{"formula": "PtNi₃Ge₂Si₂", "sg": "Pm", "xc": "r2SCAN meta-GGA", "formation energy from the elements [eV atom⁻¹]": -0.4}
{"formula": "TiOCl (titanium(III) oxychloride)", "case": "free-standing 2D crystal", "xc": "GGA-PBEsol", "E_vac − E_F [eV]": 5.1}
{"formula": "AlWRu", "sg": "I4mm", "case": "at 16 GPa", "xc": "GGA-PBE", "density of states within about 0.2 eV of the Fermi energy [states/eV per atom]": 0.431, "mean magnitude of the group velocity on the Fermi surface [10⁵ m/s]": 5.034}
{"formula": "InGaSSe", "sg": "P6̄m2", "xc": "PET-OMAD-S+D3(BJ) (machine-learned potential)", "remark": "without LO-TO splitting", "ω_max(Γ) [1/cm]": 324}
{"formula": "GaSc₅N₆ (gallium scandium nitride)", "sg": "P6̄m2", "case": "ε_[0001] = +1.5%, uniaxial", "xc": "r2SCAN meta-GGA", "strain averaged over the two transverse directions [%]": -0.373}
{"formula": "TaNbO₅ (tantalum niobium oxide)", "sg": "Pm", "case": "+2% strain along the [100] axis, no transverse cell relaxation", "xc": "GGA-PBEsol", "remark": "doubtful", "orientationally averaged effective hole mass (harmonic average) [mₑ]": 2.095}
{"formula": "BaSnN₂C₂S₂Cl₂", "sg": "Pm", "case": "(001) in-plane biaxial strain of -1.6%", "xc": "GGA-PBEsol", "remark": "doubtful", "orientationally averaged effective hole mass (harmonic average) [mₑ]": 0.894}
{"formula": "LuPtBi", "sg": "P42/mmc", "xc": "GGA-PBEsol", "average volume per atom [Å³/atom]": 25}
{"formula": "hexagonal lanthana", "sg": "P3̄m1", "xc": "HSE06 hybrid DFT", "calculated band gap E_g [eV]": 5.3, "lab value": "band gap 6.0 eV (approximate)"}
{"formula": "Zr₃S₄ (zirconium sulfide)", "sg": "Cmmm", "case": "(100) in-plane biaxial strain of +3%", "xc": "GGA-PBE", "density of states within about 0.2 eV of the Fermi energy [states/eV per atom]": 0.494, "mean in-plane stress (negative in compression) [GPa]": 4.429}
{"formula": "ordered Ga₀.₅Al₁.₅O₃", "sg": "R3", "xc": "GGA-PBEsol", "calculated band gap E_g [eV]": 4.8, "lab value": "Ga0.5Al1.5O3 (alloy, R-3c): band gap 7.88 eV (film, XPS energy-loss onset)"}
{"formula": "SnGeSi₂O₈", "sg": "C2", "xc": "r2SCAN+rVV10", "formation energy from the elements [eV atom⁻¹]": -2.3}
{"formula": "Zr₅TiN₆ (zirconium titanium nitride)", "sg": "Pmmm", "case": "(001) in-plane biaxial strain of -1%", "xc": "PET-OMat-S (machine-learned potential)", "E(ε) − E(0) [meV/atom]": 3.299, "mean in-plane stress (negative in compression) [GPa]": -4.559}
{"formula": "MgTiO₃ (magnesium metatitanate)", "sg": "P4mm", "xc": "PBE+D3(BJ)", "remark": "doubtful: the cell is unstable against strain in DFT", "elastic stiffness constant C11 [GPa]": 169.1, "elastic stiffness constant C12 [GPa]": 41.02, "elastic stiffness constant C13 [GPa]": 46.55, "elastic stiffness constant C33 [GPa]": 78.93, "elastic stiffness constant C44 [GPa]": -82.90}
{"formula": "CdGe2Br6", "sg": "P-3m1", "xc": "DFT-LDA", "elastic stiffness constant C33 [GPa]": 29.39, "elastic stiffness constant C44 [GPa]": 7.29, "Poisson's ratio from the Hill-averaged bulk and shear moduli": 0.297}
{"formula": "ordered GaTe₀.₇₅Se₀.₂₅", "sg": "P3m1", "case": "(0001) in-plane biaxial strain of +2.25%", "xc": "PBE+D3(BJ)", "E(ε) − E(0) [meV/atom]": 7.138, "mean in-plane stress (negative in compression) [GPa]": 1.805}
{"formula": "In₃P₂Sb", "sg": "P3m1", "xc": "PET-OMAD-S (machine-learned potential)", "remark": "without LO-TO splitting", "ω_max(Γ) [1/cm]": 310, "lab value": "In3P2Sb (alloy, F-43m): highest zone-centre phonon 295 cm⁻¹ (film, room-temperature Raman scattering)"}
{"formula": "ZrPt3S4Se4", "sg": "P2/m", "xc": "rVV10", "average volume per atom [Å³/atom]": 22}
{"formula": "BaSr₂Ti₃O₉ (barium strontium titanium oxide)", "sg": "P3̄m1", "case": "(112̄0) in-plane biaxial strain of -1%", "xc": "GGA-PBEsol", "lattice parameter a [Å]": 5.510, "lattice parameter c [Å]": 6.715, "crystal density [g/cm³]": 5.599, "average nearest-neighbour interatomic distance [Å]": 2.102, "minimum first-shell distance around Sr [Å]": 2.704, "longest Sr–neighbour distance in the first coordination sphere [Å]": 2.789}
{"formula": "ordered Zr₀.₂₅Ti₀.₇₅O₂", "sg": "Cm", "case": "+2.4% biaxial strain in (100), no Poisson relaxation", "xc": "DFT-LDA", "calculated lowest direct band-gap energy E_dir [eV]": 2.880}
{"formula": "α-manganese(II) telluride", "sg": "P6₃/mmc", "xc": "GGA-PBE", "crystal density [g/cm³]": 6.359, "lab value": "density 6 g/cm³ (hexagonal, 298 K)"}
{"formula": "intermetallic Mo₂RhNiAl₄", "sg": "R3̄m", "xc": "DFT-LDA", "density of states within about 0.2 eV of the Fermi energy [states/eV per atom]": 1.073, "elastic stiffness constant C11 [GPa]": 266.2, "elastic stiffness constant C12 [GPa]": 153.5, "elastic stiffness constant C13 [GPa]": 137.7, "elastic stiffness constant C33 [GPa]": 305.3, "elastic stiffness constant C44 [GPa]": -33.41}
{"formula": "Na₂HCl", "sg": "R3̄m", "case": "(0001) in-plane biaxial strain of -1.6%", "xc": "MACE-MPA-0 (machine-learned potential)", "E(ε) − E(0) [meV/atom]": 1.780, "mean in-plane stress (negative in compression) [GPa]": -1.004}
{"formula": "Cd2AsCl", "sg": "R-3m", "case": "at 2 GPa", "xc": "GGA-PBE", "lattice parameter a [Å]": 4.092, "lattice parameter c [Å]": 19.51, "crystal density [g/cm³]": 5.901, "average nearest-neighbour interatomic distance [Å]": 2.806, "minimum first-shell distance around Cl [Å]": 3.013, "longest Cl–neighbour distance in the first coordination sphere [Å]": 3.013}
{"formula": "Li₆ZnO₄ (lithium zinc oxide)", "sg": "P4₂/nmc", "case": "+1.5% biaxial strain in (001), no Poisson relaxation", "xc": "GGA-PBE", "average nearest-neighbour interatomic distance [Å]": 1.961, "minimum first-shell distance around O [Å]": 1.931, "longest O–neighbour distance in the first coordination sphere [Å]": 2.141}
{"formula": "intermetallic PtNi₃", "sg": "R3̄m", "case": "moments aligned ferromagnetically", "xc": "DFT-LDA", "density of states within about 0.4 eV of the Fermi energy [states/eV per atom]": 1.529, "spin polarization near E_F [%]": -60.49, "largest local spin magnetic moment μ_spin [μ_B]": 0.714}
{"formula": "brookite TiO2", "sg": "Pbca", "case": "-1.5% uniaxial strain along [010]", "xc": "SevenNet-l3i5 (machine-learned potential)", "average volume per atom [Å³/atom]": 11, "lab value": "unstrained TiO2 (Pbca): volume 10.72 Å³/atom (diffraction)"}
{"formula": "MgB", "sg": "P63/mmc", "xc": "r2SCAN+rVV10", "formation energy from the elements [eV atom⁻¹]": 0.2}
{"formula": "Al₂O₃ (aluminum oxide)", "sg": "R3m", "case": "(0001) in-plane biaxial strain of -0.75%", "xc": "SevenNet-l3i5 (machine-learned potential)", "average volume per atom [Å³/atom]": 9, "lab value": "unstrained Al2O3 (R-3c): volume 8.50 Å³/atom (diffraction)"}
{"formula": "trigonal Te", "sg": "P3121", "case": "at 3 GPa", "xc": "PET-OMat-S+D3(BJ) (machine-learned potential)", "remark": "without LO-TO splitting", "ω_max(Γ) [1/cm]": 147, "lab value": "Te (crystalline tellurium, P3121) at ambient pressure: highest zone-centre phonon 142 cm⁻¹ (Raman scattering)"}
{"formula": "K₂GeAs₂", "sg": "Ibam", "case": "+3% biaxial strain in (001), no Poisson relaxation", "xc": "HSE06@PBE", "calculated band gap E_g [eV]": 1.5}
{"formula": "SnSeTe", "sg": "P6₃mc", "xc": "r2SCAN+D3(BJ)", "density of states within about 0.2 eV of the Fermi energy [states/eV per atom]": 0.502}